Computed values

TiIrGa5 (P4/mmm), Si replacing Ga (Si(Ga)) (11-fold site), with 5% silicon by optPBE-vdW => density of states within about 0.4 eV of the Fermi level 0.508 states/eV per atom
Fe7B3 (P6_3mc), neutral Fe vacancy (V(Fe)) (site 1 of 3), periodic cell with 40 atoms by PBEsol+DMFT => largest lasting moment of a d shell in the paramagnet 1.157 μB, largest instantaneous moment of a d shell 2.095 μB
Ba3CaMg4Bi8 (I4mm) by r²SCAN => volume 33.6 Å³ per atom
scheelite ZrGeO4 by rigid-ion Morse (force field) => volume 10.5 Å³ per atom [observed: volume = 10.41 Å³/atom (diffraction)]
Sn2SiGe3Se12 (P1) by PBEsol (remark: doubtful) => hole mass (harmonic mean over directions) 0.399 m_e
FeRh3Al2 (P4/mmm), (101) surface, 8.4 Å film by N12 (remark: doubtful: it includes the strain energy of another functional's geometry) => surface energy 2.64 J/m²
SrLaCuTe3 (P-1), neutral Sr vacancy (V(Sr)), periodic cell with 36 atoms by r²SCAN => computed widest gap near the Fermi level 0.870 eV, computed gap between filled and empty levels 0.000 eV
CoCrS2Br2 (P2_1/m), atomically thin sheet, 2 ML by vdW-DF => electron affinity 5.60 eV
AgZn2GaO4 (I-42m) by HSE06 => computed widest gap near the Fermi level 1.634 eV, computed gap between filled and empty levels 1.634 eV
YSc2In3Te6 (C2/m), Cd replacing In (Cd(In)) (site 2 of 2), 1/9 substitution by r²SCAN => computed gap between filled and empty levels 0.000 eV
SrCa3Au2P2 (Cm) by r²SCAN => shear modulus (Hill average) 17.53 GPa, Young's modulus (Hill average) 45.54 GPa, energy of mixing from Sr2AuP and Ca2AuP in the R3m structure 5.901 meV/atom, Poisson's ratio (Hill average) 0.298, longitudinal speed of sound in a polycrystal 3.532 km/s, transverse speed of sound in a polycrystal 1.893 km/s
(110)-oriented Ba2MgAu surface (P4/mmm), 11.4 Å thick film by r²SCAN+SOC => work function 2.38 eV
InGaTe, (11-20) film, about 8 Å thick, with Y for the outermost In by LDA => work function 4.27 eV
PdAu6Cu (P4/mmm) by HSE06 => density of states within about 0.4 eV of the Fermi level 0.244 states/eV per atom
(010)-oriented ScTiN surface (Pnma), 9.4 Å thick film by PBEsol => surface energy 2.16 J/m²
Sc2TiMnSi2 (P-4m2) by PBEsol => energy of formation -0.71 eV per atom
(010)-oriented MgCd3SSe3 surface (Cm), 10.6 Å thick film by r²SCAN+D3(BJ) => computed band gap 2.19 eV
Al7InB2N4As6 (Pm) by r²SCAN (remark: doubtful: it includes the strain energy of another functional's geometry) => energy of mixing from In4BN2As3 and Al4BN2As3 in the R3m structure 10.88 meV/atom
La3IrAu (Cmcm), (110) surface, 11.9 Å film by vdW-DF-cx => density of states within about 0.2 eV of the Fermi level 0.989 states/eV per atom
HfZrIr2Ni2 (Pm) by PET-OMat-S (machine-learned potential) => energy of mixing from HfIrNi and ZrIrNi in the Cmcm structure 0.424 meV/atom
(11-20)-oriented CaZn surface (R-3m), 4.3 Å thick film by PBEsol => work function 3.09 eV
Te2AsPS (C2/m) by LDA => shear modulus (Hill average) 26.30 GPa, Young's modulus (Hill average) 65.33 GPa, highest zone-centre vibration of the computed cell 303.9 cm⁻¹, Poisson's ratio (Hill average) 0.242
Ru3Rh (Imm2), (100) surface, 5.4 Å film by r²SCAN+SOC => density of states within about 0.2 eV of the Fermi level 1.446 states/eV per atom
(11-20)-oriented CoPt2Cu surface (R3m), 5.3 Å thick film by PBEsol => net moment 0.62 μB per atom
PbSe2 (I4/mcm), Sn replacing Se (Sn(Se)), with 25% tin by HSE06 => computed gap between filled and empty levels 0.000 eV
Co2B (I4/mcm), vanadium replacing Co, with 6.25% vanadium by PBEsol+DMFT => largest lasting moment of a d shell in the paramagnet 0.549 μB, largest instantaneous moment of a d shell 1.807 μB
W4SeS2Te5 (Cm) by HSE06 => computed band gap 1.15 eV
La2Cu2GeSn (P-6m2), (11-20) surface, 6.6 Å film by r²SCAN+SOC => density of states within about 0.2 eV of the Fermi level 0.749 states/eV per atom
ordered W0.75Mo0.25Ru3 (Pmm2), neutral Ru vacancy (V(Ru)) (site 5 of 8), periodic cell with 32 atoms by optPBE-vdW => density of states within about 0.4 eV of the Fermi level 0.995 states/eV per atom
SnSi2As4 (P-42m), In replacing Sn (In(Sn)), 1/4 substitution by SCAN => computed gap between filled and empty levels 0.000 eV
Mg3Zn2Sn (P4/mmm) by PET-MAD-S 1.6 (machine-learned potential) (remark: without LO-TO splitting) => top optical phonon 235 cm⁻¹
RbAuCdS2 (Pcca), neutral Au-on-Cd antisite, 40-atom cell, from the pure elements by r²SCAN+D3(BJ) => defect formation energy 2.20 eV